Simulation summary

BiSeI [Pnma, no. 62] was studied in PET-OMAD-S+D3(BJ) (machine-learned potential), where its volume equals 29.1 Å³ per atom. When it is measured, the volume is 32.34 Å³/atom (293 K, diffraction).
Li2RhGa [F-43m, no. 216] was studied in optB88-vdW, where its DOS near E_F (about ±0.2 eV) equals 0.340 states/eV per atom and its mean Fermi speed equals 7.546 10⁵ m/s.
Within DFT-PBEsol, InGaN2 [P3m1, no. 156] (+2% biaxial strain in the (10-10) plane, other dimensions held) is found to have a mean nearest-neighbour distance of 2.017 angstrom, a smallest first-neighbour distance of nitrogen of 1.951 angstrom and a maximum distance from N to its first-shell neighbors of 2.209 angstrom.
Within DFT-PBEsol, Ta3Mo2CrN6 [P3m1, no. 156] is found to have an enthalpy of formation of -0.88 eV atom⁻¹.
CoPdNi2Si8 [Cm] (at 6 GPa) was studied in SCAN, where its theoretical electronic band gap equals 0.00 eV.
Within PW91, Li2TaSbO6 [P4/m, no. 83] (remark: doubtful: it includes the strain energy of another functional's geometry) is found to have an enthalpy of formation of -2.11 eV atom⁻¹.
TiSiO4 [P2, no. 3] was studied in revTPSS (remark: doubtful: it includes the strain energy of another functional's geometry), where its enthalpy of formation equals -2.86 eV atom⁻¹.
Within DFT-PBEsol, Cd5Se4Te [I-4m2, no. 119] is found to have a bulk modulus of 50 GPa.